First-principles data

Q: What does G₀W₀@r2SCAN give for Zn8(NH2)3(OH)2F11 in P1 (start: r²SCAN)?
A: The min. Eg^dir (G0W0, r2SCAN start) is 6.74 eV and the lowest direct bandgap relative to the fundamental bandgap (one-shot GW from r2SCAN) is 0.12 eV.

Q: What does G₀W₀@r2SCAN give for Ra₂CaH₂O₂ in I4/mmm, no. 139 (start: r²SCAN)?
A: The min. Eg^dir (G0W0, r2SCAN start) is 5.20 eV and the lowest direct bandgap relative to the fundamental bandgap (one-shot GW from r2SCAN) is 0.40 eV.

Task: estimate the G₀W₀@r2SCAN result for Mg₂PdO₄ in P4₁22, no. 91.
Answer: min. Eg^dir (G0W0, r2SCAN start) 3.53 eV and lowest direct bandgap relative to the fundamental bandgap (one-shot GW from r2SCAN) 0.04 eV

Q: What does G₀W₀@r2SCAN give for Li₃PSe₄ in Pmn2₁, no. 31 (start: r²SCAN)?
A: The min. Eg^dir (G0W0, r2SCAN start) is 3.86 eV and the lowest direct bandgap relative to the fundamental bandgap (one-shot GW from r2SCAN) is 0.09 eV.

Q: What does G₀W₀@r2SCAN give for Ba2BiAlS5 in Pnma (start: r²SCAN)?
A: The min. Eg^dir (G0W0, r2SCAN start) is 3.93 eV and the lowest direct bandgap relative to the fundamental bandgap (one-shot GW from r2SCAN) is 0.09 eV.

Task: estimate the G₀W₀@r2SCAN result for Li₂SiTeSe₂ in Cmc2₁, no. 36 (start: r²SCAN).
Answer: min. Eg^dir (G0W0, r2SCAN start) 3.68 eV and lowest direct bandgap relative to the fundamental bandgap (one-shot GW from r2SCAN) 0.15 eV

Task: estimate the G₀W₀@r2SCAN result for Be₂₄C₉N₄ in I4/m, no. 87 (start: r²SCAN).
Answer: min. Eg^dir (G0W0, r2SCAN start) 2.89 eV and lowest direct bandgap relative to the fundamental bandgap (one-shot GW from r2SCAN) 0.00 eV

Experiment gives Sb2O3 (Pccn) an optical gap of 3.3 eV (orthorhombic).
Q: What does G₀W₀@r2SCAN give for Sb₂O₃ in Pccn, no. 56 (start: r²SCAN)?
A: The min. Eg^dir (G0W0, r2SCAN start) is 3.83 eV and the lowest direct bandgap relative to the fundamental bandgap (one-shot GW from r2SCAN) is 0.00 eV.

Task: estimate the G₀W₀@r2SCAN result for B₂O₃ in P6₃/m, no. 176.
Answer: min. Eg^dir (G0W0, r2SCAN start) 10.27 eV and lowest direct bandgap relative to the fundamental bandgap (one-shot GW from r2SCAN) 0.00 eV

In the lab, Dy2O3 (Ia-3) shows a band gap of 4.9 eV (optical edge).
Task: estimate the G₀W₀@r2SCAN result for Dy₂O₃ in P-3m1, no. 164 (remark: 4f levels left out).
Answer: min. Eg^dir (G0W0, r2SCAN start) 6.47 eV and lowest direct bandgap relative to the fundamental bandgap (one-shot GW from r2SCAN) 0.09 eV

Q: What does G₀W₀@r2SCAN give for Cu₂MoTe₄ in I-42m, no. 121 (start: r²SCAN)?
A: The min. Eg^dir (G0W0, r2SCAN start) is 1.06 eV and the lowest direct bandgap relative to the fundamental bandgap (one-shot GW from r2SCAN) is 0.10 eV.

Task: estimate the G₀W₀@r2SCAN result for Hf₂TiS₆ in P-3m1, no. 164 (start: r²SCAN).
Answer: min. Eg^dir (G0W0, r2SCAN start) 1.50 eV and lowest direct bandgap relative to the fundamental bandgap (one-shot GW from r2SCAN) 0.04 eV

Q: What does G₀W₀@r2SCAN give for TiTa(PO₄)₃ in R3c, no. 161 (start: r²SCAN)?
A: The min. Eg^dir (G0W0, r2SCAN start) is 5.78 eV and the lowest direct bandgap relative to the fundamental bandgap (one-shot GW from r2SCAN) is 0.00 eV.

Task: estimate the G₀W₀@r2SCAN result for sinoite (Si₂ON₂) (start: r²SCAN).
Answer: min. Eg^dir (G0W0, r2SCAN start) 7.63 eV and lowest direct bandgap relative to the fundamental bandgap (one-shot GW from r2SCAN) 0.00 eV

As measured, Lu3NbO7 (alloy, Fm-3m) has a band gap of 3.8 eV (absorption edge in optical transmission).
Q: What does G₀W₀@r2SCAN give for Lu₃NbO₇ in C222₁, no. 20 (start: r²SCAN)?
A: The min. Eg^dir (G0W0, r2SCAN start) is 4.99 eV and the lowest direct bandgap relative to the fundamental bandgap (one-shot GW from r2SCAN) is 0.24 eV.

Experimentally, Cs2Cd3Te4 (Ibam) has a band gap of 2.45 eV (direct).
Q: What does G₀W₀@r2SCAN give for Cs₂Cd₃Te₄ in Ibam, no. 72 (start: r²SCAN)?
A: The min. Eg^dir (G0W0, r2SCAN start) is 2.97 eV and the lowest direct bandgap relative to the fundamental bandgap (one-shot GW from r2SCAN) is 0.00 eV.

Task: estimate the G₀W₀@r2SCAN result for Li₄BeO₃ in P-1, no. 2.
Answer: min. Eg^dir (G0W0, r2SCAN start) 8.58 eV and lowest direct bandgap relative to the fundamental bandgap (one-shot GW from r2SCAN) 0.25 eV

Task: estimate the G₀W₀@r2SCAN result for MgCd₃S₄ in Pmn2₁, no. 31 (start: r²SCAN).
Answer: min. Eg^dir (G0W0, r2SCAN start) 3.20 eV and lowest direct bandgap relative to the fundamental bandgap (one-shot GW from r2SCAN) 0.00 eV

Q: What does G₀W₀@r2SCAN give for BiP₇ in P2₁3, no. 198 (start: r²SCAN)?
A: The min. Eg^dir (G0W0, r2SCAN start) is 2.39 eV and the lowest direct bandgap relative to the fundamental bandgap (one-shot GW from r2SCAN) is 0.03 eV.

Q: What does G₀W₀@r2SCAN give for Ca3PN in Pnma (start: r²SCAN)?
A: The min. Eg^dir (G0W0, r2SCAN start) is 2.50 eV and the lowest direct bandgap relative to the fundamental bandgap (one-shot GW from r2SCAN) is 0.00 eV.

Task: estimate the G₀W₀@r2SCAN result for HoTaO4 in C2/c (remark: 4f levels left out).
Answer: min. Eg^dir (G0W0, r2SCAN start) 6.53 eV and lowest direct bandgap relative to the fundamental bandgap (one-shot GW from r2SCAN) 0.16 eV

Task: estimate the G₀W₀@r2SCAN result for BeSiAs2 in Pmc21 (start: r²SCAN).
Answer: min. Eg^dir (G0W0, r2SCAN start) 1.85 eV and lowest direct bandgap relative to the fundamental bandgap (one-shot GW from r2SCAN) 0.27 eV

As measured, KH2PO4 (tetragonal paraelectric, I-42d) has a band gap of 7.6 eV.
Task: estimate the G₀W₀@r2SCAN result for ferroelectric KDP (KH₂PO₄).
Answer: min. Eg^dir (G0W0, r2SCAN start) 9.29 eV and lowest direct bandgap relative to the fundamental bandgap (one-shot GW from r2SCAN) 0.00 eV

Q: What does G₀W₀@r2SCAN give for CsLi₂ScO₃ in Ama2, no. 40?
A: The min. Eg^dir (G0W0, r2SCAN start) is 5.84 eV and the lowest direct bandgap relative to the fundamental bandgap (one-shot GW from r2SCAN) is 0.00 eV.

Task: estimate the G₀W₀@r2SCAN result for wolframite InTaO₄ (start: r²SCAN).
Answer: min. Eg^dir (G0W0, r2SCAN start) 5.96 eV and lowest direct bandgap relative to the fundamental bandgap (one-shot GW from r2SCAN) 0.22 eV

Q: What does G₀W₀@r2SCAN give for WBSeS₂ in R3m, no. 160 (start: r²SCAN)?
A: The min. Eg^dir (G0W0, r2SCAN start) is 2.24 eV and the lowest direct bandgap relative to the fundamental bandgap (one-shot GW from r2SCAN) is 0.84 eV.

Q: What does G₀W₀@r2SCAN give for CaSnSe₂ in Imma, no. 74 (start: r²SCAN)?
A: The min. Eg^dir (G0W0, r2SCAN start) is 0.77 eV and the lowest direct bandgap relative to the fundamental bandgap (one-shot GW from r2SCAN) is 0.01 eV.

Q: What does G₀W₀@r2SCAN give for orthorhombic BeSiN₂ in Pna2₁, no. 33 (start: r²SCAN)?
A: The min. Eg^dir (G0W0, r2SCAN start) is 7.58 eV and the lowest direct bandgap relative to the fundamental bandgap (one-shot GW from r2SCAN) is 0.18 eV.

Q: What does G₀W₀@r2SCAN give for CaHgF₄ in P4/mmm, no. 123 (start: r²SCAN)?
A: The min. Eg^dir (G0W0, r2SCAN start) is 5.87 eV and the lowest direct bandgap relative to the fundamental bandgap (one-shot GW from r2SCAN) is 0.11 eV.

Q: What does G₀W₀@r2SCAN give for RbIrSe₂ in R-3m, no. 166 (start: r²SCAN)?
A: The min. Eg^dir (G0W0, r2SCAN start) is 2.00 eV and the lowest direct bandgap relative to the fundamental bandgap (one-shot GW from r2SCAN) is 0.19 eV.

Task: estimate the G₀W₀@r2SCAN result for OsC3O3F2 in P31 (start: r²SCAN).
Answer: min. Eg^dir (G0W0, r2SCAN start) 7.13 eV and lowest direct bandgap relative to the fundamental bandgap (one-shot GW from r2SCAN) 0.00 eV

Q: What does G₀W₀@r2SCAN give for LaTaO₄ in C2/c, no. 15 (start: r²SCAN)?
A: The min. Eg^dir (G0W0, r2SCAN start) is 6.36 eV and the lowest direct bandgap relative to the fundamental bandgap (one-shot GW from r2SCAN) is 0.16 eV.